Simulation summary

Q: What does DFT-PBE give for TiTaWMo in Cmm2 (+1.6% biaxial strain in the (010) plane)?
A: The theoretical energy band gap is 0.00 eV.

Task: estimate the SCAN result for InBP₂ in R3m.
Answer: theoretical energy band gap 0.00 eV

Q: What does mBJ give for ScCu₂GaO₄ in P-3m1?
A: The theoretical energy band gap is 1.44 eV.

Task: estimate the GW (G0W0@PBE) result for cristobalite-type BPO4 in I-4.
Answer: theoretical energy band gap 10.33 eV

Experimentally, MgO (phase not stated) has a band gap of 7.8 eV (bulk value, approximate).
Task: estimate the PBE+D3(BJ) result for sodalite-type MgO.
Answer: theoretical energy band gap 2.83 eV

As measured, unstrained Cu3Sn (Cmcm) has a band gap of 0 eV (metallic, no gap).
Task: estimate the DFT-PBEsol result for epsilon-Cu3Sn in Pmmn (-2.4% biaxial strain in the (001) plane).
Answer: theoretical energy band gap 0.00 eV

Q: What does hybrid DFT (HSE06) give for cubic SrZrO₃?
A: The theoretical energy band gap is 4.79 eV.

Task: estimate the PBE0@PBE result for SnSi3O8 in P1.
Answer: theoretical energy band gap 6.38 eV

Task: estimate the HSE06@PBE result for AlIn₂Ga₃As₆ in Cm (+2.4% shear strain between [001] and [010]).
Answer: theoretical energy band gap 0.73 eV

In the lab, BaZr0.5Sn0.5O3 (alloy, Pm-3m) shows a band gap of 4.2 eV (UV-vis diffuse reflectance at room temperature).
Q: What does HSE06@PBE give for Ba2ZrSnO6 in Fm-3m?
A: The theoretical energy band gap is 5.52 eV.

Q: What does LAK give for TaV₅N₆ in P-6m2 (on the lattice of TaW5N6)?
A: The theoretical energy band gap is 0.00 eV.

Q: What does DFT (LDA) give for Y₂GaAl₃N₆ in Cm?
A: The theoretical energy band gap is 1.95 eV.

Task: estimate the rSCAN result for BaSrZr2O6 in Fm-3m (on the lattice of BaSrTi2O6).
Answer: theoretical energy band gap 4.10 eV

As measured, HfS2 (P-3m1) has a band gap of 1.96 eV (indirect).
Task: estimate the GW (G0W0@PBE) result for 1T-HfS₂ in P-3m1.
Answer: theoretical energy band gap 1.69 eV

As measured, HfO2 (monoclinic, P21/c) has a band gap of 5.7 eV.
Task: estimate the GW (G0W0@LDA) result for fluorite HfO₂.
Answer: theoretical energy band gap 5.55 eV

Q: What does AM05 give for BaPb₂S₃ in P-3m1?
A: The theoretical energy band gap is 1.16 eV.

In experiments on unstrained GeTe (R3m), the optical gap is 0.5 eV.
Q: What does WC give for rhombohedral GeTe (+1.6% biaxial strain in the (0001) plane, other dimensions held)?
A: The theoretical energy band gap is 0.53 eV.

When BeTe (F-43m) is measured, the band gap is 2.8 eV (indirect).
Task: estimate the GW (G0W0@PBEsol) result for BeTe in F-43m.
Answer: theoretical energy band gap 2.82 eV

In the lab, unstrained InP (zinc-blende, F-43m) shows a band gap of 1.29 eV.
Task: estimate the GLLB-SC result for InP (-0.5% biaxial strain in the (001) plane).
Answer: theoretical energy band gap 1.18 eV

Q: What does DFT (r2SCAN) give for GeSi3O8 in Cmmm?
A: The theoretical energy band gap is 4.69 eV.

As measured, CoGe (P213) has a band gap of 0 eV (metallic, no gap).
Q: What does r²SCAN+rVV10 give for CoGe in P6₃/mmc?
A: The theoretical energy band gap is 0.00 eV.

Task: estimate the hybrid DFT (HSE06) result for Sc₃AlN₄ in C2/m (-2.4% biaxial strain in the (001) plane).
Answer: theoretical energy band gap 1.21 eV

Task: estimate the DFT-PBE result for Sn3Si3C4Ge2 in Cm (+1% biaxial strain in the (001) plane).
Answer: theoretical energy band gap 0.00 eV

Q: What does DFT (r2SCAN) give for In4AlAsSb4 in R-3m?
A: The theoretical energy band gap is 0.00 eV.

Q: What does HSE03 give for SnCdSSe in P4/mmm?
A: The theoretical energy band gap is 0.00 eV.

Task: estimate the DFT-PBEsol result for Rb₃MnF₆ in I4/mmm.
Answer: theoretical energy band gap 1.03 eV

Q: What does DFT (LDA) give for WPtS₂Se₂ in C2/m?
A: The theoretical energy band gap is 0.00 eV.

Experimentally, ZnGa2Se4 (I-4) has a band gap of 2.2 eV (defect chalcopyrite, 298 K, approximate).
Task: estimate the HSE06@PBE result for defect chalcopyrite ZnGa₂Se₄ in I-4.
Answer: theoretical energy band gap 2.42 eV

Q: What does GW (G0W0@PBEsol) give for BVO₄ in I-4 (at 6 GPa)?
A: The theoretical energy band gap is 5.03 eV.

Q: What does HSE06@PBE give for SrPbSn2O6 in P4/mmm (on the lattice of SrCaSn2O6)?
A: The theoretical energy band gap is 3.09 eV.

Task: estimate the PBE0@PBE result for GeSiO₄ in C2 (at 9 GPa).
Answer: theoretical energy band gap 7.07 eV

When unstrained SiC (4H, P63mc) is measured, the band gap is 3.23 eV (indirect).
Task: estimate the HSE06@PBE result for 4H-SiC (-1% biaxial strain in the (0001) plane).
Answer: theoretical energy band gap 3.12 eV